Task: estimate the PET-MAD-S 1.6 (machine-learned potential) result for Sn2Pb5Si [P3m1, trigonal] (remark: without LO-TO splitting).
Answer: highest-frequency Γ mode without LO–TO splitting 296 cm-1

Q: What does LDA give for ordered CdSe0.5Te0.5 [P3m1, trigonal] ((11-20) in-plane biaxial strain of -1.5%) (remark: without LO-TO splitting)?
A: The highest-frequency Γ mode without LO–TO splitting is 188 cm-1.

Task: estimate the MACE-MPA-0 (machine-learned potential) result for Mo4AlSe8 [F-43m] (remark: without LO-TO splitting).
Answer: highest-frequency Γ mode without LO–TO splitting 316 cm-1

Task: estimate the r²SCAN result for ordered In0.5Al0.5P0.5Sb0.5 [R3m, rhombohedral] ((0001) in-plane biaxial strain of -2%) (remark: without LO-TO splitting).
Answer: highest-frequency Γ mode without LO–TO splitting 421 cm-1

Task: estimate the PBEsol result for wolframite-type ScTaO4 (remark: without LO-TO splitting).
Answer: highest-frequency Γ mode without LO–TO splitting 816 cm-1

Task: estimate the GFN1-xTB (tight binding) result for In5GaN6 [Cm] (remark: without LO-TO splitting).
Answer: highest-frequency Γ mode without LO–TO splitting 442 cm-1

Task: estimate the MACE-MPA-0 (machine-learned potential) result for ordered PtGe0.5Si0.5 [Pmc2_1, orthorhombic] (remark: without LO-TO splitting).
Answer: highest-frequency Γ mode without LO–TO splitting 358 cm-1

Task: estimate the LDA result for PbHgS2 [R-3m, rhombohedral] (pressurized to 8 GPa) (remark: without LO-TO splitting).
Answer: highest-frequency Γ mode without LO–TO splitting 272 cm-1

Task: estimate the MACE-MPA-0 (machine-learned potential) result for FeIrNi [Imm2, orthorhombic] (remark: not the ground state; without LO-TO splitting).
Answer: highest-frequency Γ mode without LO–TO splitting 202 cm-1

Task: estimate the r²SCAN result for wurtzite InSb [P63mc] (+1% biaxial strain in the (0001) plane) (remark: without LO-TO splitting).
Answer: highest-frequency Γ mode without LO–TO splitting 171 cm-1
In the lab, unstrained InSb (zinc blende, F-43m) shows a highest zone-centre phonon of 180 cm⁻¹ (Raman spectroscopy).

Task: estimate the MACE-MPA-0 (machine-learned potential) result for YScInN3 [I4mm, tetragonal] (remark: without LO-TO splitting).
Answer: highest-frequency Γ mode without LO–TO splitting 563 cm-1

Q: What does PBE+D3(BJ) give for InSbCl3I3 [P3, trigonal] (lattice fixed to that of BiSbCl3I3) (remark: without LO-TO splitting)?
A: The highest-frequency Γ mode without LO–TO splitting is 233 cm-1.

Q: What does MACE-MPA-0 (machine-learned potential) give for ZnBi2TiO6 [R3, rhombohedral] (remark: without LO-TO splitting)?
A: The highest-frequency Γ mode without LO–TO splitting is 643 cm-1.

Q: What does r²SCAN give for Sb2AlAs3 [P3m1, trigonal] (remark: doubtful: it relaxed to a cell whose proportions differ from the given one's by over 8%; without LO-TO splitting)?
A: The highest-frequency Γ mode without LO–TO splitting is 411 cm-1.

Q: What does MACE-MPA-0 (machine-learned potential) give for AgAu5Sn2 [Pm] (remark: doubtful: it relaxed to a cell whose proportions differ from the given one's by over 8%; without LO-TO splitting)?
A: The highest-frequency Γ mode without LO–TO splitting is 129 cm-1.

Task: estimate the PBEsol result for α-GeTe ((0001) in-plane biaxial strain of -0.8%) (remark: without LO-TO splitting).
Answer: highest-frequency Γ mode without LO–TO splitting 124 cm-1
In the lab, unstrained GeTe (rhombohedral, R3m) shows a highest zone-centre phonon of 122 cm⁻¹ (A1 mode, Raman).